C36H30N4 (P-1): theory against experiment

### Volume
| source | value | notes |
|---|---|---|
| r2SCAN+rVV10 | 9.48 Å³/atom | calculated |
| PBEsol+D3(BJ) | 9.113 Å³/atom | calculated |
| rVV10 | 9.53 Å³/atom | calculated |
| lab | 10.29 Å³/atom | 296 K, diffraction |